We ran LDA on MnSi2 (manganese disilicide) (space group No. 123) and found that its net magnetic moment is 0.00 μB per atom.

We ran optB88-vdW on Ba3Hf2TiP6 (barium hafnium titanium phosphide) (space group No. 12) and found that its formation energy is -1.21 eV per atom.

When AsSeCl (space group No. 12) (under an applied pressure of 1 GPa) is calculated with DD-PBE0, the computed band gap is 1.49 eV.

When Y2SiS (space group No. 123) (constrained to the Y2SiSe lattice) is calculated with r2SCAN (remark: without LO-TO splitting), the highest zone-center phonon frequency is 283 cm⁻¹.

We ran PBEsol on Zn4Si (zinc silicide) (space group No. 229) and found that its density of states within about 0.2 eV of the Fermi level is 0.314 states/eV per atom, its shear modulus (Hill average) is 23.45 GPa, its Young's modulus (Hill average) is 63.00 GPa, its elastic constant C11 is 77.90 GPa, its elastic constant C12 is 61.67 GPa and its elastic constant C44 is 46.00 GPa.

We ran r2SCAN on AlGa2N3 (aluminum gallium nitride) (space group No. 44) and found that its transverse speed of sound in a polycrystal is 4.767 km/s and its elastic Debye temperature is 707.3 K.

When Te2Se (space group No. 160) (under an applied pressure of 1.5 GPa) is calculated with MN15, the computed smallest direct gap is 1.802 eV.

When LuO2 (lutetium oxide) (space group No. 2) is calculated with PET-OMAD-S (machine-learned potential), the volume is 12.6 Å³ per atom.

We ran MACE-MPA-0 (machine-learned potential) on SnO (space group Pca21) (remark: doubtful: it includes the strain energy of another functional's geometry) and found that its formation energy is -1.38 eV per atom. In the lab, SnO (P4/nmm) shows a formation enthalpy of -68.4 kcal/mol, or -1.48 eV/atom (single crystal, 298 K).

We ran vdW-DF2 on ZnCdO2 (space group P4/mmm) (+1.2% uniaxial strain along [001]) and found that its density of states within about 0.2 eV of the Fermi level is 0.147 states/eV per atom, its energy relative to the unstrained cell is 0.316 meV/atom and its uniaxial stress, positive in tension is 1.044 GPa.

We ran EAM (force field) on Au5Cu4 (space group I4/mmm) (remark: doubtful: it relaxed to a cell whose proportions differ from the given one's by over 8%; without LO-TO splitting) and found that its highest zone-center phonon frequency is 170 cm⁻¹.

When ZrPt2S2Te4 (space group P3m1) (at 1.5 GPa) is calculated with r2SCAN+rVV10, the lowest optical phonon at the zone centre (negative if imaginary) is 30.18 cm⁻¹.

When Cd3SnS2Te2 (space group P3m1) (at 6 GPa) is calculated with r2SCAN, the lowest optical phonon at the zone centre (negative if imaginary) is -37.87 cm⁻¹.

When intermetallic Cr2MoFe (space group No. 225) is calculated with PBEsol (remark: not the ground state), the elastic constant C44 is 119.3 GPa, the largest spin moment on one atom is 1.875 μB, the Poisson's ratio (Hill average) is 0.313, the longitudinal speed of sound in a polycrystal is 6.660 km/s, the transverse speed of sound in a polycrystal is 3.472 km/s and the elastic Debye temperature is 503.0 K.

When ordered Ge1.5Si1.5C (space group No. 25) (under an applied pressure of 6 GPa) is calculated with N12, the density of states within about 0.2 eV of the Fermi level is 0.071 states/eV per atom.

We ran LDA on Mn2Ge (manganese germanide) (space group No. 139) and found that its density of states within about 0.4 eV of the Fermi level is 1.199 states/eV per atom, its spin polarisation near the Fermi level is 2.98 % and its largest spin moment on one atom is 1.824 μB.

We ran r2SCAN on K2HgSnSe4 (space group I-42m) (+3% biaxial strain in the (001) plane, other dimensions held) (remark: without LO-TO splitting) and found that its highest zone-center phonon frequency is 235 cm⁻¹.

We ran PBEsol on Mg7CaSeSTe6 (space group No. 6) and found that its static dielectric constant is 8.0.

We ran r2SCAN on intermetallic RhAl3 (space group No. 59) and found that its resistivity at 300 K is 16.2 μΩ cm.

When KLuSe2 (potassium lutetium selenide) (space group No. 164) is calculated with mBEEF, the volume is 28.2 Å³ per atom.

We ran r2SCAN on NiB (space group Cmcm) (-3% uniaxial strain along [010]) and found that its lattice constant a is 2.960 Å, its lattice constant b is 7.088 Å, its lattice constant c is 2.981 Å, its density is 7.381 g/cm³, its mean distance to the nearest neighbour is 1.899 Å and its shortest distance from B to its first shell of neighbours is 1.773 Å. When NiB (oC8, Cmcm) is measured, a = 2.93 Å (on the paper's own axes). When unstrained NiB (CrB type, Cmcm) is measured, the density is 7.13 g/cm³.

When intermetallic CeIrGa3 (space group No. 42) is calculated with MACE-MPA-0 (machine-learned potential), the volume is 19.4 Å³ per atom.

We ran PBEsol on intermetallic TaMo2Pt (space group No. 40) and found that its formation energy is -0.25 eV per atom.

When intermetallic YSc3 (space group No. 194) is calculated with HSE06, the computed band gap is 0.00 eV.

We ran r2SCAN on ordered Ge0.3Si0.7 (space group No. 160) (remark: without LO-TO splitting) and found that its highest zone-center phonon frequency is 500 cm⁻¹. Experimentally, Ge0.3Si0.7 (alloy, Fd-3m) has a highest zone-centre phonon of 499 cm⁻¹ (film, Raman).

When HfSnSiGeO7 (space group No. 1) is calculated with MACE-MPA-0 (machine-learned potential), the volume is 13.6 Å³ per atom.

We ran HSE06 on HfVCN (space group No. 109) (remark: doubtful: it includes the strain energy of another functional's geometry) and found that its formation energy is -0.99 eV per atom.

When As4S3O (space group P1) (-1.5% biaxial strain in the (001) plane) is calculated with PET-OMAD-S+D3(BJ) (machine-learned potential) (remark: without LO-TO splitting), the highest zone-center phonon frequency is 527 cm⁻¹.

We ran HSE06+D3(BJ) on Zr3S3Se2Te (space group No. 146) and found that its computed band gap is 0.73 eV.

We ran mBEEF on KNaNb2O6 (space group R3m) and found that its formation energy is -2.77 eV per atom.

We ran AM05 on Sr2Ca4TeSe5 (space group C2) (remark: doubtful: it includes the strain energy of another functional's geometry) and found that its formation energy is -1.93 eV per atom.

We ran LDA on CaMgCu (space group I4mm) and found that its mean Fermi velocity is 5.304 10⁵ m/s.